C12H14MgN4O10 (P-1): theory against experiment

Volume. Calculations give 9.09 Å³/atom with r2SCAN+rVV10. In the lab it is 9.51 Å³/atom (292 K, diffraction).